{"compound": "BiSbTe₃", "system": "isolated sheet", "method": "GLLB-SC", "calculated band-gap energy [eV]": 1.36}
{"compound": "PbSi₂Ge₃", "space_group": "C222", "system": "-1.5% biaxial strain parallel to (010)", "method": "PBEsol", "N(E) within ~0.4 eV of EF [states/eV per atom]": 0.083}
{"compound": "Mo2Te3S", "system": "sheet, +4.8% biaxial strain in its plane", "method": "r2SCAN", "lowest q = 0 optical phonon frequency ν_opt (minus sign if imaginary) [cm^-1]": 80.21}
{"compound": "LiTl2Bi3Se6", "space_group": "C2/m", "system": "-1.5% biaxial strain in the (010) plane", "method": "PBE", "volume [A^3/atom]": 28.3}
{"compound": "wurtzite aluminum arsenide", "system": "-3% biaxial strain parallel to (0001)", "measured": "unstrained AlAs (F-43m): volume = 22.67 Å³/atom (diffraction)", "method": "GFN1-xTB (tight binding)", "volume [A^3/atom]": 20.8}
{"compound": "Sn₂Ge₂SeTe₃", "space_group": "Cm", "system": "under uniaxial strain of -1% in the [001] direction", "method": "PBE", "strain energy per atom [meV/atom]": 0.315, "uniaxial normal stress (compression negative) [GPa]": -0.304}
{"compound": "BaCaVO₄", "space_group": "I4mm", "system": "-1.5% biaxial strain parallel to (100)", "method": "PBEsol", "remark": "doubtful: the k-mesh, or the interpolation on it, may be too coarse", "N(E) within ~0.2 eV of EF [states/eV per atom]": 0.363}
{"compound": "BiOBr", "space_group": "Pnma", "measured": "BiOBr (tetragonal, P4/nmm): density = 8.082 g/cm³ (288 K)", "method": "r2SCAN+D3(BJ)", "volumetric mass density [g cm⁻³]": 7.730, "mean nearest-neighbor separation [Å]": 2.460, "a-axis length [Å]": 7.349, "lattice parameter b [Å]": 3.885, "cell length c [Å]": 9.177, "⟨dNN⟩ (O site, 3-fold coordination) [Å]": 2.220}
{"compound": "Ba₂PbTiO₆", "space_group": "Pmm2", "method": "r2SCAN", "remark": "doubtful", "hole conductivity effective mass (directional harmonic mean) [m_0]": 2.251}
{"compound": "In₂GeSiO₇", "space_group": "Cm", "method": "PBE", "remark": "doubtful: it includes the strain energy of another functional's geometry", "formation enthalpy [eV per atom]": -1.88}
{"compound": "moganite (SiO2)", "space_group": "C2/c", "system": "-1% uniaxial strain along [001]", "measured": "unstrained SiO2 (C2/c): volume = 12.67 Å³/atom (298 K, diffraction)", "method": "Vashishta (force field)", "volume [A^3/atom]": 12.7}
{"compound": "RbGaH₄", "space_group": "I4̄m2", "method": "PBEsol", "a-axis length [Å]": 6.685, "volumetric mass density [g cm⁻³]": 2.688}
{"compound": "RbMnTe₂", "space_group": "I4̄m2", "measured": "a = 4.539, c = 15.055 Å (single crystal, single-crystal X-ray diffraction)", "method": "PBE", "a-axis length [Å]": 4.366, "cell length c [Å]": 14.80, "volumetric mass density [g cm⁻³]": 4.655, "mean nearest-neighbor separation [Å]": 2.929, "shortest Te–neighbor distance in the first coordination shell [Å]": 2.637, "d_max from Te to its first coordination shell [Å]": 2.637}
{"compound": "niobium(V) oxybromide (NbOBr₃)", "space_group": "C2/m", "method": "rVV10", "volume [A^3/atom]": 24.8}
{"compound": "ordered PbS₀.₅Se₀.₅", "system": "isolated sheet", "method": "r2SCAN", "remark": "doubtful", "electron affinity (EA) [eV]": 2.78}
{"compound": "copper thiophosphate (Cu₃PS₄)", "space_group": "Pmc2₁", "method": "PBEsol", "N(E) within ~0.4 eV of EF [states/eV per atom]": 0.459, "energy relative to the Pmn21 ordering [meV/atom]": 127.4}
{"compound": "GeSi2", "space_group": "P3m1", "method": "LDA", "lowest q = 0 optical phonon frequency ν_opt (minus sign if imaginary) [cm^-1]": 76.19}
{"compound": "BaSrZrTiO₆", "space_group": "Pmmm", "system": "under uniaxial strain of -2.4% in the [010] direction", "method": "rigid-ion Morse (force field)", "volume [A^3/atom]": 13.3}
{"compound": "InGa₃Al₂N₆", "space_group": "Cm", "system": "+1% biaxial strain parallel to (001)", "method": "PBE", "hole conductivity effective mass (directional harmonic mean) [m_0]": 0.580, "strain energy per atom [meV/atom]": 2.237, "average in-plane normal stress (+ tensile, − compressive) [GPa]": 3.049}
{"compound": "ordered InP₀.₂₅As₀.₇₅", "space_group": "Cmm2", "method": "GFN1-xTB (tight binding)", "bulk modulus K [GPa]": 56}
{"compound": "Ge₃Hf₃N₈", "space_group": "Pm", "method": "PBEsol", "conduction-band effective mass [m_0]": 0.41}
{"compound": "MoGa", "space_group": "P213", "method": "LDA+SOC", "N(E) within ~0.2 eV of EF [states/eV per atom]": 0.716}
{"compound": "HfZr₂S₃Se₃", "space_group": "P3m1", "method": "r2SCAN+rVV10", "calculated direct band gap [eV]": 1.532}
{"compound": "α-Si3N4", "space_group": "P31c", "system": "+3% biaxial strain in the (0001) plane", "method": "LDA", "strain energy per atom [meV/atom]": 27.50, "average in-plane normal stress (+ tensile, − compressive) [GPa]": 13.75}
{"compound": "Ti₃C₂", "space_group": "R3m", "system": "+3% biaxial strain parallel to (0001)", "method": "PBE", "a-axis length [Å]": 3.185, "cell length c [Å]": 21.71, "volumetric mass density [g cm⁻³]": 4.377, "mean nearest-neighbor separation [Å]": 2.127, "shortest Ti–neighbor distance in the first coordination shell [Å]": 2.085, "d_max from Ti to its first coordination shell [Å]": 2.254}
{"compound": "InSbSe₃", "space_group": "R3m", "system": "+1.5% biaxial strain parallel to (0001)", "method": "MACE-MPA-0+D3(BJ) (machine-learned potential)", "strain energy per atom [meV/atom]": 3.203, "average in-plane normal stress (+ tensile, − compressive) [GPa]": 1.313}
{"compound": "beta-silicon carbide", "system": "under 12 GPa pressure", "measured": "SiC (cubic, F-43m) at ambient pressure: static permittivity = 9.72 (298 K, infrared)", "method": "PBEsol", "static dielectric constant": 10.2}
{"compound": "ordered Zr₀.₂₅Hf₀.₇₅N", "space_group": "Cmmm", "method": "PBE", "volumetric mass density [g cm⁻³]": 12.03, "mean nearest-neighbor separation [Å]": 2.259, "a-axis length [Å]": 6.440, "lattice parameter b [Å]": 9.106, "cell length c [Å]": 3.215, "⟨dNN⟩ (Hf site, 6-fold coordination) [Å]": 2.265}
{"compound": "silver chromium disulfide (AgCrS₂)", "space_group": "R3m", "system": "-1.5% biaxial strain parallel to (0001)", "method": "PBEsol", "remark": "doubtful", "hole conductivity effective mass (directional harmonic mean) [m_0]": 0.765}
{"compound": "half-Heusler LuNiSb", "system": "+3.6% biaxial strain parallel to (111)", "method": "r2SCAN", "lowest q = 0 optical phonon frequency ν_opt (minus sign if imaginary) [cm^-1]": 139.5}
{"compound": "SrAg2ZrSn2", "space_group": "R3m", "system": "+1.6% biaxial strain in the (0001) plane, other dimensions held", "method": "PBEsol", "N(E) within ~0.2 eV of EF [states/eV per atom]": 0.206, "strain energy per atom [meV/atom]": 6.544, "average in-plane normal stress (+ tensile, − compressive) [GPa]": 2.542}
{"compound": "Y₂MnIrPb₂", "space_group": "P4̄m2", "method": "PBEsol", "volume [A^3/atom]": 22.8}